Computed values

When Bi4 Sc7 Zr1 [I$\bar{4}$2m] (at the lattice parameters of ZrSc$_{7}$Sb$_{4}$) is calculated with hybrid DFT (HSE06), the calculated band gap is 0.00 eV.

We ran hybrid DFT (HSE06) on Al1 Cd1 Sb1 Se1 [R3m] and found that its calculated band gap is 1.23 eV.

We ran hybrid DFT (HSE06) on Cu2 Mg3 Pt1 [P4/mmm] and found that its calculated band gap is 0.00 eV.

We ran evGW0@r2SCAN on MgSiO3 [Ibam] (+2.25% shear strain between [001] and [010]) and found that its calculated band gap is 7.59 eV. Experimentally, unstrained MgSiO3 (enstatite, Pbca) has a band gap of 8.8 eV (300 K, normal-incidence specular reflectance).

When 8H-carborundum (under 5 GPa pressure) is calculated with DD-RSH-CAM, the calculated band gap is 2.89 eV. In experiments on SiC (8H, P63mc) at ambient pressure, the band gap is 2.86 eV (indirect, exciton gap).

We ran DFT (r2SCAN) on Ag2 Al8 Rh1 Ti1 [P422] (at the lattice parameters of TiRhCu$_{2}$Al$_{8}$) and found that its calculated band gap is 0.00 eV.

When Be1 Te4 Zn3 [P$\bar{4}$3m] ((111)-plane biaxial strain: +0.75%) is calculated with TASK, the calculated band gap is 2.83 eV.

We ran r2SCAN0 on ScVO4 [Cmcm] and found that its calculated band gap is 5.65 eV. Measurements on ScVO4 (I41/amd) find an optical gap of 3.49 eV (77 K, lowest band of the luminescence excitation spectrum).

When Be1 Cd2 S4 Zn1 [R3m] (+2.4% strain along the [11$\bar{2}$0] axis, no transverse cell relaxation) is calculated with DFT-PBEsol, the calculated band gap is 1.45 eV.

When infinite-layer SrCuO2 [P4/mmm] (+0.75% uniaxial strain along [100]) is calculated with hybrid DFT (HSE06), the calculated band gap is 0.00 eV. In experiments on unstrained SrCuO2 (phase not stated), the optical gap is 1.8 eV (charge-transfer gap).

When As2 Ga4 P1 Sb1 [I$\bar{4}$] (under uniaxial strain of -3% in the [110] direction) is calculated with hybrid DFT (HSE06), the calculated band gap is 1.04 eV.

We ran hybrid DFT (HSE06) on D019 Fe$_{3}$Ga (+1.6% strain along the [0001] axis, no transverse cell relaxation) and found that its calculated band gap is 0.00 eV.

When Bi1 Hf1 Ni1 [F$\bar{4}$3m] ((110)-plane biaxial strain: +3%) is calculated with sX-LDA, the calculated band gap is 0.00 eV.

When Ag2 Ge1 S3 [Cc] ((010)-plane biaxial strain: +0.5%) is calculated with HSE03, the calculated band gap is 1.38 eV. When unstrained Ag2 Ge1 S3 (Cmc21) is measured, the band gap is 1.98 eV (optical absorption edge).

We ran hybrid DFT (HSE06) on F1 H2 Na3 [Immm] (under 1.5 GPa pressure) and found that its calculated band gap is 4.99 eV.

When beta-selenious anhydride ((001)-plane biaxial strain: +1.6%, cell clamped out of plane) is calculated with PBE0, the calculated band gap is 5.74 eV.

When As1 Cu1 Pt1 S2 [Cmc2$_{1}$] is calculated with mTASK, the calculated band gap is 0.00 eV.

When Al1 La1 Se2 [Pmn2$_{1}$] is calculated with hybrid DFT (HSE06), the calculated band gap is 1.66 eV.

We ran DFT (r2SCAN) on Al1 O2 Pd1 [R$\bar{3}$m] and found that its calculated band gap is 0.00 eV.

When Br6 K1 Na1 Pb2 [R3] (+2.4% strain along the [1$\bar{1}$00] axis, no transverse cell relaxation) is calculated with LC-ωPBE, the calculated band gap is 7.92 eV.

When Al1 Mg1 Pd2 [Fm$\bar{3}$m] is calculated with WC, the calculated band gap is 0.00 eV.

When Ba1 In1 Rh2 [R$\bar{3}$m] is calculated with hybrid DFT (HSE06), the calculated band gap is 0.00 eV.

When Pd1 Ti1 Zr1 [Cmcm] is calculated with hybrid DFT (HSE06), the calculated band gap is 0.00 eV.

We ran hybrid DFT (HSE06) on Lu1 O2 [P$\bar{1}$] (at the lattice parameters of YO$_{2}$) and found that its calculated band gap is 0.00 eV.